At the AM05 level, Sn<sub>2</sub>ZrGeO<sub>8</sub> (Pmm2) shows a mean atomic volume of 11.0 Å³ per atom.
At the rSCAN level, InGa<sub>3</sub>Al<sub>2</sub>N<sub>6</sub> (Cm) (ε = +2% along [010], all other strain components zero) shows a conduction-band effective mass of 0.21 mₑ.
According to DFT-LDA, InGa<sub>2</sub>AlO<sub>6</sub> (R3) (ε = -2.25% along [1-100], all other strain components zero) has a mean nearest-neighbour distance of 1.902 Å, a minimum first-shell coordination distance d<sub>min</sub> of Ga of 1.888 Å and a longest Ga bond length in the first coordination shell of 2.095 Å.
At the PET-OMat-S (machine-learned potential) level, TiTa<sub>2</sub>NbO<sub>8</sub> (Pmmm) shows an arithmetic mean of the Voigt and Reuss shear moduli of 104.1 GPa, a polycrystalline Young's modulus (Hill) of 269.3 GPa, a Poisson's ratio (Voigt–Reuss–Hill average) of 0.294, a v<sub>L</sub> (polycrystal) of 6.958 km s⁻¹, an isotropic aggregate V<sub>S</sub> of 3.760 km s⁻¹ and a Debye temperature from elastic wave velocities of 547.9 K.
According to SevenNet-l3i5 (machine-learned potential), β-PbO<sub>2</sub> (P4<sub>2</sub>/mnm) (under uniaxial strain of -1% in the [001] direction) has a mean atomic volume of 14.7 Å³ per atom. As measured, unstrained PbO2 (P42/mnm) has a volume of 13.88 Å³/atom (diffraction).
According to DFT (PBEsol), BaGa2O4 (Cc) has a hole effective mass (harmonic mean over directions) of 1.395 mₑ.
At the DFT (PBEsol) level, Ge3Si3N8 (R3) (+1.5% biaxial strain in the (0001) plane) shows a calculated minimum direct band gap of 2.515 eV.
According to PET-OMAD-S (machine-learned potential), In<sub>3</sub>GaSb<sub>4</sub> (P-43m) has a formation enthalpy of -0.08 eV per atom.
According to DFT (PBEsol), NaSbOSe (R3m) has a calculated minimum direct band gap of 1.754 eV.
According to revTPSS, PdNi (R-3m) (+1.5% biaxial strain in the (0001) plane) has a magnetic moment per atom of 0.51 μB per atom.
According to DFT (PBEsol), a two-dimensional structure of PbO (remark: doubtful: it includes the strain energy of another functional's geometry) has a formation enthalpy of -1.05 eV per atom.
At the DFT-LDA level, BaCaRu<sub>2</sub>O<sub>6</sub> (P4/mmm) (under 10 GPa) (remark: doubtful: the run may have ended in a false, metastable or unconverged electronic or spin state) shows a magnetic moment per atom of 0.07 μB per atom.
According to DFT (PBE), RuCoTiSi<sub>6</sub> (I4mm) has a calculated bandgap of 0.00 eV.
According to DFT-LDA, K<sub>3</sub>Fe<sub>2</sub>Cl<sub>7</sub> (I4/mmm) has a calculated bandgap of 0.00 eV.
According to hybrid DFT (HSE06), Al<sub>2</sub>AsSb (P-4m2) has a calculated bandgap of 1.44 eV.
At the DFT (PBE) level, Sn2HfTiO6 (Fm-3m) shows a mean atomic volume of 13.2 Å³ per atom.
According to DFT (r2SCAN), Nb<sub>5</sub>B<sub>6</sub> (Cmmm) has a formation enthalpy of -0.84 eV per atom.
According to optB86b-vdW, YScBN<sub>3</sub> (I4mm) has an electronic DOS in a window of about ±0.2 eV centered on the Fermi energy of 0.041 states/eV per atom.
At the HSE06@PBE level, Li2TaNbO6 (R3) (-2% biaxial strain in the (0001) plane) shows a calculated bandgap of 5.52 eV.
At the DFT (PBEsol) level, hexagonal La<sub>2</sub>O<sub>2</sub>S (P-3m1) (-1.2% isotropic strain within the (11-20) plane) shows a cell parameter a of 3.990 Å, a c-axis lattice parameter of 6.790 Å, a calculated density of 5.995 g/cm^3, a mean nearest-neighbour distance of 2.499 Å, a minimum first-shell coordination distance d<sub>min</sub> of S of 2.971 Å and a longest S bond length in the first coordination shell of 3.002 Å. As measured, unstrained La2O2S (P-3m1) has a density of 5.73 g/cm³. As measured, unstrained La2O2S (hexagonal, P-3m1) has a = 4.051, c = 6.943 Å.
According to HSE06@PBE, a two-dimensional structure of LaOBiS<sub>2</sub> (isotropic in-plane strain of +3%) has a calculated bandgap of 1.41 eV.
At the DFT (PBEsol) level, PbGe5 (I-4m2) shows a mean atomic volume of 25.5 Å³ per atom.
According to DFT (PBEsol), SnGe<sub>2</sub>SeTe<sub>2</sub> (P3m1) (-0.75% isotropic strain within the (0001) plane) has a mean atomic volume of 26.0 Å³ per atom.
According to DFT-LDA, rock-salt ScN (Fm-3m) has a Poisson's ratio (Voigt–Reuss–Hill average) of 0.187, a v<sub>L</sub> (polycrystal) of 10.13 km s⁻¹, an isotropic aggregate V<sub>S</sub> of 6.283 km s⁻¹ and a Debye temperature from elastic wave velocities of 930.2 K. Experiment gives it a Debye temperature of 721 K.